{"compound": "TiV2Ni", "space_group": "P4mm", "method": "r²SCAN", "atomic volume [A^3/atom]": 13.4}
{"compound": "monoclinic Rb2Na4ZnSn2", "space_group": "C2/m", "method": "r²SCAN", "atomic volume [A^3/atom]": 34.5}
{"compound": "tetragonal BaSrMnZn2As2O2", "space_group": "I4mm", "method": "r²SCAN", "atomic volume [A^3/atom]": 18.5}
{"compound": "Al(IO3)3", "space_group": "P63", "method": "r²SCAN", "atomic volume [A^3/atom]": 14.2}
{"compound": "orthorhombic MgIrSn", "space_group": "Pnma", "method": "r²SCAN", "atomic volume [A^3/atom]": 20.7}
{"compound": "monoclinic Ag3Co2Br8", "space_group": "C2/m", "method": "r2SCAN+U+rVV10", "atomic volume [A^3/atom]": 26.6}
{"compound": "tetragonal Sr2Pd3Sn4Bi", "space_group": "P-4m2", "method": "r²SCAN", "atomic volume [A^3/atom]": 25.2}
{"compound": "Ir2ZnAl8", "space_group": "C2/m", "method": "r²SCAN", "atomic volume [A^3/atom]": 15.3}
{"compound": "FrTaB2O6", "space_group": "Pmn21", "method": "r²SCAN", "atomic volume [A^3/atom]": 14.8}
{"compound": "tetragonal Sc2MgIr5B2", "space_group": "P4/mbm", "method": "r²SCAN", "atomic volume [A^3/atom]": 13.5}
{"compound": "monoclinic NiIr2Cu", "space_group": "C2/m", "method": "r²SCAN", "atomic volume [A^3/atom]": 12.9}
{"compound": "monoclinic Cs6AgAu2Br3", "space_group": "C2/m", "method": "r2SCAN+rVV10", "atomic volume [A^3/atom]": 47.4}
{"compound": "orthorhombic Rb2KAlP2", "space_group": "Ibam", "method": "r2SCAN+rVV10", "atomic volume [A^3/atom]": 29.7}
{"compound": "trigonal RhCu2", "space_group": "P-3m1", "method": "r²SCAN", "atomic volume [A^3/atom]": 12.4}
{"compound": "tetragonal Pa2CrCo3P4", "space_group": "P-4m2", "method": "r²SCAN", "atomic volume [A^3/atom]": 14.0}
{"compound": "orthorhombic La6Zn5Sn", "space_group": "Cmmm", "method": "r²SCAN", "atomic volume [A^3/atom]": 27.4}
{"compound": "triclinic C16H20O2", "space_group": "P-1", "method": "r2SCAN+rVV10", "atomic volume [A^3/atom]": 8.2, "lab value": "volume 8.65 Å³/atom (100 K, diffraction)"}
{"compound": "tetragonal Mg6RhPt", "space_group": "I4/mmm", "method": "r²SCAN", "atomic volume [A^3/atom]": 18.6}
{"compound": "ZrCuIn", "space_group": "P63mc", "method": "r²SCAN", "atomic volume [A^3/atom]": 19.0}
{"compound": "monoclinic InSeF", "space_group": "C2/m", "method": "r2SCAN+rVV10", "atomic volume [A^3/atom]": 21.1}
{"compound": "tetragonal CaNi4Zn8", "space_group": "I4/mmm", "method": "r²SCAN", "atomic volume [A^3/atom]": 13.8}
{"compound": "Ti3Mn2Ru", "space_group": "P4/mmm", "method": "r²SCAN", "atomic volume [A^3/atom]": 14.0}
{"compound": "α-thorium disilicide", "method": "r²SCAN", "atomic volume [A^3/atom]": 20.5, "lab value": "volume 20.35 Å³/atom (diffraction)"}
{"compound": "Mg6Ir7Al16", "space_group": "Fm-3m", "method": "r²SCAN", "atomic volume [A^3/atom]": 15.9}